compound, space group, method, lattice parameter a [Å], b [Å], c-axis length [Å], measured
strontianite (strontium carbonate), Pnma, SCAN, 5.933, 5.092, 8.397, "a = 6.02, b = 5.093, c = 8.376 Å (diffraction, on the paper's own axes)"